Simulation summary

trigonal ordered Sn$_{0.5}$Ge$_{0.5}$ [P3m1] by GFN1-xTB (tight binding) => V/N 28.4 Å3/atom
orthorhombic CdSb [Pbca] by GGA-PBE => V/N 30.3 Å3/atom [lab value: volume = 28.46 Å³/atom (diffraction)]
tetragonal ordered Sn$_{0.5}$Ge$_{0.5}$Se$_2$ [I$\bar{4}$] by WC (remark: doubtful: it relaxed to a cell whose proportions differ from the given one's by over 8%) => V/N 28.3 Å3/atom
orthorhombic SnSi$_2$ [Imma] by GGA-PBEsol => V/N 24.3 Å3/atom
hexagonal SiO$_2$ [P6$_2$22] by r²SCAN => V/N 13.6 Å3/atom [lab value: volume = 13.23 Å³/atom (diffraction)]
HfZr3C3N [R3m], +0.8% biaxial strain in the (11-20) plane by GGA-PBEsol => V/N 12.6 Å3/atom
rhombohedral ordered Ge$_{0.9}$Si$_{0.1}$ [R3m] by PET-OMAD-S (machine-learned potential) => V/N 22.5 Å3/atom
Ca3AsSb [Pm-3m] by r2SCAN+rVV10 => V/N 32.6 Å3/atom
tetrataenite (NiFe) by revPBE => V/N 11.6 Å3/atom [lab value: volume = 11.49 Å³/atom (diffraction)]
anatase-type SnO2 [I41/amd] by GGA-PBEsol => V/N 13.7 Å3/atom [lab value: SnO2 (P42/mnm): volume = 11.92 Å³/atom (diffraction)]
orthorhombic ordered Si$_{0.125}$Ge$_{0.875}$ [Pmm2] by LDA => V/N 21.5 Å3/atom
cubic HfO$_2$ by WC => V/N 10.7 Å3/atom [lab value: volume = 11.15 Å³/atom (diffraction)]
trigonal TaSi$_3$C$_4$ [P3m1], -1.6% [0001] uniaxial strain by GGA-PBE => V/N 11.4 Å3/atom
SrBiO2I [Cmcm], -0.5% biaxial strain in the (010) plane by GGA-PBE => V/N 23.9 Å3/atom [lab value: unstrained SrBiO2I (Cmcm): volume = 22.80 Å³/atom (diffraction)]
rhombohedral AlBAs$_2$ [R3m] by MACE-MPA-0 (machine-learned potential) => V/N 19.0 Å3/atom
hexagonal TiMoN$_2$ [P$\bar{6}$m2], P$\bar{6}$m2 chemical order, 6% hetero-pairs by PET-MAD-S 1.6 (machine-learned potential) => V/N 9.9 Å3/atom